[GGA-PBE] triclinic Na4Zn2SnGeO8 in P-1, #2: energy of mixing from Na2ZnGeO4 and Na2ZnSnO4 in the C2/m structure = 5.359 meV/atom
[HSE06@PBE] SnSiO4 in Cmmm, (010) surface, 12.9 Å film: calculated band gap = 3.3 eV
[PW91] In2BiTe3, film, in (10-10) orientation,, about 8 Å thick ({211} on the underlying cubic axes), with Y for the outermost In: calculated band gap = 0.0 eV
[DFT-LDA] niobium disilicide (NbSi2), film, in (0001) orientation,, about 13 Å thick, with Mo for the outermost Nb: density of states within about 0.2 eV of the Fermi level = 0.537 states/eV per atom
[GGA-PBEsol] trigonal ScYAlN3(11-20) in P3m1, #156, 6.3 Å film: electron affinity = 2.1 eV
[GGA-PBE] trigonal Ga3Al5As8 in P3m1, #156, substitutional Sn impurity at the Ga site (site 2 of 3), 1 in 9: lattice constant a = 4.077 Å, lattice constant c = 26.74 Å, mean distance from the doped site to its 4 nearest neighbours = 2.687 Å, change in volume per atom = 1.388 %
[PBE+D3(BJ)] hexagonal WVS2Te2 in P-6m2, #187, substitutional Se impurity at the Te site, 1 in 8: density of states within about 0.4 eV of the Fermi level = 0.408 states/eV per atom, spin polarisation near the Fermi level = -22.66 %, net spin moment of the cell = 3.567 μB, largest spin moment on one atom = 0.723 μB
[HSE06@PBE] molybdenum(VI) oxide-II, substitutional N impurity at the O site (2-fold site), 8.33% N (remark: doubtful): calculated widest gap near the Fermi level = 1.710 eV [experiment: undoped MoO3 (Pnma): band gap 2.9 eV (direct)]
[GGA-PBEsol] WMoNi4 in C2/m, (100) surface, 15.2 Å film: mean distance to the nearest neighbour = 2.511 Å, distance between the film's outermost nuclei = 13.84 Å, shortest distance between two atoms = 2.487 Å
[GGA-PBE] tetragonal CdZnTe2(110) in I-42d, #122, 11.1 Å film: ionization potential = 5.3 eV
[PET-OMAD-S (machine-learned potential)] rhombohedral Si3C(11-20) in R3m, #160, 9.9 Å film: surface energy = 0.9 J/m2
[r²SCAN] TaNb2WO8 in P-1 (remark: doubtful: the cell and its end members may not have kept one structure): energy of mixing from Nb3WO8 and Ta3WO8 in the C2/m structure = -0.240 meV/atom
[PBE+D3(BJ)] orthorhombic WMo3S8 in Pmm2, #25, neutral W self-interstitial, 24-atom cell, from the pure elements: formation energy = 2.9 eV
[vdW-DF-cx] rhombohedral MgCdSn2O6 in R3, #146, substitutional Ga impurity at the Sn site (site 1 of 2), 1 in 8 (remark: doubtful: it includes the strain energy of another functional's geometry): substitution energy = 1.3 eV
[GW (G0W0@PBEsol)] tetragonal CaMgF4 in P4/mmm, #123: calculated band gap = 9.7 eV
[r²SCAN] alpha-titanium trichloride, freestanding sheet, 2 layers: magnetic moment = 0.2 μB/atom
[GGA-PBEsol] Al2NP in R-3m, (11-20) surface, 7.8 Å film: density of states within about 0.2 eV of the Fermi level = 0.266 states/eV per atom
[MACE-MPA-0 (machine-learned potential)] tetragonal Sr2ZrTiO6 in I4/m, #87, substitutional Cl impurity at the O site (6-fold site), 1 in 24: substitution energy = 2.9 eV
[DFT-LDA] TiCrBr6, freestanding sheet: largest spin moment on one atom = 3.383 μB
[optB88-vdW] hexagonal molybdenum diselenide (MoSe2) in P63/mmc, #194, substitutional P impurity at the Se site, under -3% of biaxial strain in the (0001) plane, 6.25% P: calculated widest gap near the Fermi level = 0.715 eV, calculated gap between filled and empty levels = 0.000 eV [experiment: undoped MoSe2 (P63/mmc): band gap 1.11 eV]
[GGA-PBE] Pt in Fm-3m (remark: doubtful): density of states within about 0.4 eV of the Fermi level = 1.493 states/eV per atom
[r²SCAN] trigonal Ti3Ta3Al2C4 in P-3m1, #164, neutral Ti self-interstitial, 48-atom cell: density of states within about 0.4 eV of the Fermi level = 0.333 states/eV per atom
[GGA-PBEsol] CdZnS2 in P3m1, neutral Cd vacancy, 36-atom cell, from the pure elements (remark: doubtful: it includes the strain energy of another functional's geometry): formation energy = 3.9 eV
[GGA-PBE] SrLa in P-6m2, (11-20) surface, 9.6 Å film: density of states within about 0.2 eV of the Fermi level = 1.823 states/eV per atom
[GGA-PBEsol] Hf5NbC6 in P-3m1, Ta substituting for Nb, 1 in 4: substitution energy = -0.2 eV
[GGA-PBEsol] tetragonal BiSbV2O8 in P422, #89: formation energy = -2.0 eV/atom
[GGA-PBEsol] rhombohedral Al2PAs in R3m, #160, neutral P self-interstitial, under +1.2% of biaxial strain in the (0001) plane ({111} on the underlying cubic axes), 28-atom cell: net spin moment of the cell = 0.999 μB, largest spin moment on one atom = 0.120 μB
[GGA-PBEsol] rhombohedral LiMoO3 in R-3c, #167: density of states within about 0.4 eV of the Fermi level = 0.288 states/eV per atom
[GGA-PBEsol] C54 titanium disilicide(001) in Fddd, #70, 8.5 Å film: work function = 3.8 eV [experiment: TiSi2 (Fddd): work function 3.95 eV]
[rigid-ion Morse (force field)] MgZnO2 in P3m1, (11-20) surface, 8.2 Å film: surface energy = 1.3 J/m2
[GGA-PBEsol] rhombohedral ZrTiN2 in R-3m, #166: density of states within about 0.2 eV of the Fermi level = 0.388 states/eV per atom
[PBE+D3] trigonal Al4N3P in P3m1, #156, substitutional Ge impurity at the P site, 1 in 4 (remark: doubtful: it includes the strain energy of another functional's geometry): substitution energy = 1.4 eV